Simulation summary

Q: What does r²SCAN+rVV10 give for Ti$_{5}$Ge$_{2}$ (P2$_{1}$/m) (without spin polarization)?
A: The calculated density is 5.59 g cm⁻³, the crystal binding energy relative to isolated atoms is 5.24 eV per atom and the density of states at the Fermi level is 0.613 per eV per atom.

Q: What does r²SCAN+rVV10 give for BiRuO$_{5}$ (P$\bar{1}$)?
A: The E$_{f}$ is -1.1 eV per atom.

Q: What does r²SCAN+rVV10 give for TiIr$_{2}$O$_{6}$ (P2$_{1}$) (without spin polarization)?
A: The E$_{f}$ is -1.8 eV per atom.

Q: What does r²SCAN+rVV10 give for a (0 0 1)-oriented surface of ZnSnSb$_{2}$ (zinc tin antimonide) (Pmma)?
A: The electron work function is 4.7 eV.

Q: What does r²SCAN+U give for bixbyite gallium oxide?
A: The E$_{f}$ is -2.1 eV per atom.
As measured, Ga2O3 (monoclinic, C2/m) has a formation enthalpy of -1089.1 kJ/mol (298 K).

Q: What does r2SCAN give for BOF (Pnma)?
A: The E$_{f}$ is -2.8 eV per atom.
As measured, B3O3F3 (phase not stated) has a formation enthalpy of -2454 kJ/mol (298.15 K, solution calorimetry).

Task: estimate the r2SCAN result for Cr$_{5}$HfNb$_{6}$Se$_{18}$ (P$\bar{3}$1m).
Answer: E$_{f}$ -1.0 eV per atom

Task: estimate the r²SCAN+rVV10 result for CoCu$_{2}$GeAs$_{3}$ (P4/nmm).
Answer: magnetic moment 0.0 μ_B/atom

Q: What does r2SCAN give for Ag$_{2}$Cu$_{3}$O$_{6}$ (P$\bar{1}$)?
A: The average volume per atom is 12 Å3/atom.

Q: What does r²SCAN+U give for MnVF$_{5}$ (C2/c)?
A: The average volume per atom is 13 Å3/atom.

Q: What does r2SCAN give for Ti$_{2}$FeCoSi (P4/nmm)?
A: The largest site-resolved magnetic moment is 0.86 μ_B, the μ$_{0M}$ is 0.06 T and the absolute spin polarisation at the Fermi level is 30 %.

Q: What does r2SCAN give for Pt$_{4}$Ge$_{5}$ (Pmn2$_{1}$)?
A: The E$_{f}$ is -0.4 eV per atom.

Q: What does r²SCAN+rVV10 give for a (1 0 $\bar{1}$)-oriented CuFe$_{2}$HfC$_{2}$O$_{4}$F$_{12}$ surface (C2/c) (remark: perhaps lowered by a distortion)?
A: The surface energy per unit area is 0.5 J/m^2.

Q: What does r²SCAN+rVV10 give for 1T-ZrSe2 (P-3m1)?
A: The calculated density is 5.38 g cm⁻³ and the crystal binding energy relative to isolated atoms is 5.36 eV per atom.
Experimentally, ZrSe2 (P-3m1) has a density of 5.48 g/cm³ (hexagonal) and a cohesive energy of 5.09 eV per atom (heats of formation).

Task: estimate the r2SCAN result for Ti3VRu8Ge3Si (Pm-3m) (remark: the magnetic order is undecided).
Answer: largest site-resolved magnetic moment 1.07 μ_B, μ$_{0M}$ 0.06 T, absolute spin polarisation at the Fermi level 90 % and lowest energy among non-FM spin configurations, referenced to FM 1 meV per magnetic atom

Q: What does HSE06 give for Mn2SiO4 (Fddd)?
A: The calculated E$_{g}$ is 3.6 eV.

Q: What does r2SCAN give for Li2Mn3Ga2Te8 (P-4)?
A: The compression modulus is 27 GPa.

Q: What does r²SCAN+U give for CuO (C2/c)?
A: The average volume per atom is 10 Å3/atom.
In the lab, CuO (Cc) shows a volume of 10.19 Å³/atom (diffraction).

Task: estimate the r2SCAN result for Na$_{2}$CdSiO$_{4}$ (I$\bar{4}$2m).
Answer: calculated density 3.85 g cm⁻³, energy relative to the most stable decomposition products 46 meV/atom and crystal binding energy relative to isolated atoms 4.59 eV per atom

Task: estimate the r2SCAN result for CrGa$_{5}$ (P$\bar{1}$).
Answer: average volume per atom 18 Å3/atom

Task: estimate the r2SCAN result for Co$_{2}$Sn$_{2}$Ge (P$\bar{3}$m1).
Answer: E$_{f}$ 0.2 eV per atom

Task: estimate the r2SCAN result for Pa3Cr2Si3 (Cmcm).
Answer: magnetic moment 0.0 μ_B/atom

Task: estimate the HSE06 result for monoclinic Fe1 Mo1 O3 (C2/m).
Answer: calculated direct gap E$_{g}$^dir 1.06 eV and calculated density 5.72 g cm⁻³

Q: What does r2SCAN give for SrTaSO7 (P-1) (remark: the magnetic order is undecided)?
A: The magnetic moment is 0.1 μ_B/atom.